When Magnéli phase V9O17 (+1.5% (001) biaxial strain, out-of-plane dimension fixed) is calculated with HSE (remark: doubtful: the cells may differ in a second way, such as a distortion that only some of them made, so their differences needn't come from the stated change), the calculated energy gap is 0.8 eV.
When CN (Pnnm) is calculated with HSE, the calculated energy gap is 5.4 eV.
When calcium astatide (P-3m1) is calculated with LDA (VWN), the calculated energy gap is 2.8 eV.
When zinc oxide (P3m1) is calculated with HSE, the calculated energy gap is 2.4 eV. In the lab, ZnO (phase not stated) shows a band gap of 3.2 eV (near room temperature).
When Fe3Pt5CoNi (Pm) is calculated with PBEsol+DMFT, the calculated energy gap is 0.0 eV.
When LuNb2Al4 (I4/mmm) is calculated with N12-SX, the calculated energy gap is 0.0 eV.
We ran HSE on zirconium disulfide (P6_3mc) and found that its calculated energy gap is 1.8 eV. Measurements on ZrS2 (1T octahedral layered, P-3m1) find a band gap of 1.68 eV.
We ran BEEF-vdW on SnZnSe2 (P3m1) and found that its calculated energy gap is 0.8 eV.
We ran MN15-L on Y5LiIn4 (P4/mmm) (+2.4% uniaxial strain along [100]) and found that its calculated energy gap is 0.0 eV.
We ran HISS on V7Ru (Im-3m) and found that its calculated energy gap is 0.0 eV.
When C8H6S2 (P2_1/c) is calculated with rVV10, the calculated energy gap is 2.4 eV.
We ran HSE on Ca3Ti2O7 (Cmc2_1) ((001) in-plane biaxial strain of +0.75%) and found that its calculated energy gap is 4.0 eV. Measurements on unstrained Ca3Ti2O7 (Cmc21) find a band gap of 3.94 eV (single crystal, 300 K, optical absorption).